Computed values

According to HSE06, substitutional Cu on the Cd site in hexagonal cadmium telluride (1 of 18 replaced) has a substitution energy E_sub of 1.70 eV.
According to HSE12s+SOC, sodium bismuthide (Na3Bi) (P-3c1) (remark: doubtful: the gap is so narrow that the bands may be crossed or inverted) has a calculated min. direct gap of 0.205 eV. Experiment gives Na3Bi (P63/mmc) a band gap of 0.3 eV (film, 2 layers, 5 K, scanning tunnelling spectroscopy).
At the PBEsol level, V2Sc2AsP3O16 (Cm) shows a maximum site-projected spin moment of 1.421 Bohr magnetons and an energy of mixing ΔE_mix (reference states: ScVP2O8 and ScVAs2O8, both in space group C2/m) of 5.911 meV/atom.
According to HSE06, a (11-20)-oriented La3P2S surface (P-3m1) (d_slab = 6.3 Å) has a near-Fermi-level density of states (DOS, window half-width ≈ 0.2 eV) of 0.347 states/eV per atom.
At the r2SCAN level, the (110) surface of IrRhIn2 (Fm-3m) (6.8 Å film) shows an E_surf of 1.25 J/m2.
At the PBEsol level, CoFe3NbZr (R3m) (remark: not the ground state) shows a near-Fermi-level density of states (DOS, window half-width ≈ 0.4 eV) of 1.278 states/eV per atom and a spin polarisation of the electronic states near the Fermi level of -7.30 %.
At the MACE-MPA-0 (machine-learned potential) level, a neutral In antisite on the Sb site in InSr2SbO6 (P21/c) (40-atom simulation cell, with respect to the elemental phases) shows an E_form of 3.32 eV.
At the rVV10 level, V2TiHfSe8 (C2/m) shows a near-Fermi-level density of states (DOS, window half-width ≈ 0.4 eV) of 0.549 states/eV per atom, a spin polarisation of the electronic states near the Fermi level of 60.48 % and a maximum site-projected spin moment of 1.209 Bohr magnetons.
According to PBEsol, MgNi2Ga (P4/mmm) has an E_form of -0.32 eV/atom.
At the r2SCAN level, YLiI4 (P2/m) shows a calculated E_gap of 2.62 eV.
According to v2-sregTM, the (010) surface of ZrTiPt2Si2 (Pmc21) (7.4 Å film) has a calculated E_gap of 0.00 eV.
According to PET-OMat-S (machine-learned potential), Sc5PAs4 (Immm) has a Hill shear modulus of 52.33 GPa, a Young's modulus E in the Hill approximation of 130.1 GPa, a max. Γ phonon freq. (computed cell) of 300.2 1/cm, a Poisson's ratio (Hill) of 0.243, a polycrystalline P-wave velocity of 5.823 km s⁻¹ and a transverse acoustic velocity vT in polycrystalline form of 3.394 km s⁻¹.
According to r2SCAN, a (100)-oriented Sn2SiGe3 surface (I-4m2) (8.4-Å-thick slab passivated with hydrogen) has an ionization potential (IP) of 4.50 eV.
According to PBEsol, Al2AuBaGe (I4mm) has a mean atomic volume of 21.8 Å³ per atom.
At the BEEF-vdW level, a neutral Tl antisite on the I site (next to 1 Fr and 5 Tl) in Tl3FrI4 (Cmmm) (32-atom simulation cell, with respect to the elemental phases) (remark: doubtful: it includes the strain energy of another functional's geometry) shows an E_form of 3.56 eV.
At the r2SCAN level, a neutral Au vacancy in Pd9Ni2Au (P4/mmm) (48-atom cell) shows a mean outward displacement of first-shell atoms from the defect site of -0.059 angstrom and a largest host-atom relaxation distance of 0.087 angstrom.